First-principles data

Formula & Space group & Case & Theory & Remark & Result & expt. \\
\hline
Li4BiInO6 & P2/c & - & r²SCAN & - & shear modulus 58 GPa; Young's modulus 145 GPa & - \\
monoclinic Na$_{2}$Pd$_{3}$Pt$_{3}$GeSi$_{3}$ & Cm & - & r²SCAN & - & volume 16.9 Å³/atom & - \\
triclinic Ag$_{8}$CuMg$_{15}$Ga$_{7}$TiS$_{32}$ & P1 & - & r²SCANh & - & calculated band gap 1.49 eV & - \\
hexagonal Th$_{6}$PtCd$_{2}$ & P$\bar{6}$2m & - & r²SCAN & - & magnetic moment 0.00 μB/atom & - \\
rhombohedral Bi$_{2}$TeS$_{2}$ & R3m & (0001) facet & r²SCAN+rVV10 & - & surface energy 0.18 J/m2 & - \\
cubic Ag$_{3}$Ge$_{5}$P$_{6}$ & I$\bar{4}$3m & (411) facet & r²SCAN & perhaps lowered by a distortion & surface energy 0.92 J/m2 & - \\
tetragonal CuCd$_{2}$MnS$_{4}$ & I$\bar{4}$2m & (102) facet & r²SCAN & - & surface energy 0.50 J/m2 & - \\
rhombohedral Na$_{6}$SrTh$_{6}$F$_{30}$ & R$\bar{3}$ & (13$\bar{4}$1) facet & r²SCAN+rVV10 & perhaps lowered by a distortion & surface energy 0.82 J/m2 & - \\
cubic Zr$_{26}$Ni$_{27}$Sn$_{26}$Sb & F$\bar{4}$3m & - & r²SCAN & - & volume 19.2 Å³/atom & - \\
Mo3S7Br4 & C2/m & - & r²SCAN+D4 & - & formation energy -0.69 eV/atom & - \\
tetragonal In$_{3}$GaS$_{6}$ & I4$_{1}$/amd & (001) facet, slab: large & the study of adsorption in HSE06 (starting from r²SCAN+rVV10's structures) & at this coverage & adsorption energy of H by HSE06 0.99 eV & - \\
hexagonal hafnium(IV) nitride (Hf$_{3}$N$_{4}$) & P6$_{3}$/m & - & r²SCAN & - & volume 14.5 Å³/atom & Hf3N4 (I-43d): volume 10.75 Å³/atom (diffraction) \\
orthorhombic BaCaTi$_{2}$O$_{6}$ & Pmc2$_{1}$ & - & r²SCAN & - & formation energy -3.40 eV/atom & - \\
Pa4SeS & P4/nmm & (001) surface & r²SCAN+D4 & - & work function 3.92 eV & - \\
cubic Mn$_{6}$SnO$_{8}$ & Fm$\bar{3}$m & - & HSE06 & - & volume 11.8 Å³/atom & - \\
La4Ir9B2 & P-3m1 & (10-10) surface & r²SCAN+rVV10 & - & surface energy 2.22 J/m2 & - \\
monoclinic Sc$_{2}$HfSe$_{5}$ & C2/m & - & r²SCAN+rVV10 & - & volume 24.8 Å³/atom & - \\
orthorhombic Be$_{2}$SiS$_{2}$Br$_{4}$ & Ibam & - & r²SCAN & - & shear modulus 5 GPa; Young's modulus 12 GPa & - \\
hexagonal GeAs$_{2}$Te$_{4}$ & P6$_{3}$mc & - & HSE06 & - & calculated band gap 0.44 eV & - \\
monoclinic CuSc$_{16}$Ti$_{14}$N$_{28}$ & P2/m & - & r²SCAN & - & formation energy -1.96 eV/atom & - \\
orthorhombic RaLa$_{3}$Ga$_{4}$ & Pmmn & - & r²SCAN+rVV10 & the magnetic order is undecided & largest atomic moment 0.12 μB; magnetisation 0.04 T; size of the spin polarisation at Fermi level 0.00 % & - \\
trigonal CoNi$_{3}$Pt$_{8}$ & P$\bar{3}$m1 & - & r²SCAN & - & volume 14.2 Å³/atom & - \\
tetragonal lanthanum vanadate & I4$_{1}$/amd & - & HSE06 & - & magnetic moment 0.00 μB/atom & - \\
GaVO4 & Cmcm & (110) surface, on: cation & r²SCAN+U+rVV10 & with the NH3 split & adsorption energy of NH3 on a metal or metalloid ion -2.42 eV & - \\
trigonal LiMg$_{3}$IrPtGa$_{2}$ & P$\bar{3}$m1 & - & r²SCAN+rVV10 & - & volume 16.8 Å³/atom & - \\
triclinic Pb$_{8}$Cr$_{7}$SiO$_{32}$ & P1 & - & r²SCAN & - & shear modulus 20 GPa; Young's modulus 50 GPa & - \\
Ta3BeB5 & R32 & (01-12) surface & r²SCAN & - & surface energy 2.46 J/m2 & - \\
orthorhombic CsPb$_{3}$O$_{6}$ & Cmcm & (001) facet & r²SCAN & - & work function 2.25 eV & - \\
orthorhombic FeCo$_{2}$Si$_{3}$ & P2$_{1}$2$_{1}$2$_{1}$ & (102) facet & r²SCAN & - & surface energy 2.23 J/m2 & - \\
Hf3Re2N & P4132 & - & r²SCAN & - & formation energy -0.82 eV/atom & - \\
trigonal Cu$_{5}$Be$_{10}$Co$_{3}$Ga$_{2}$O$_{10}$ & P3m1 & (0001) facet & r²SCAN & - & surface energy 2.55 J/m2 & - \\
tetragonal Sr$_{2}$CaSc$_{2}$O$_{6}$ & I4/mmm & (001) facet & r²SCAN & - & surface energy 0.83 J/m2 & - \\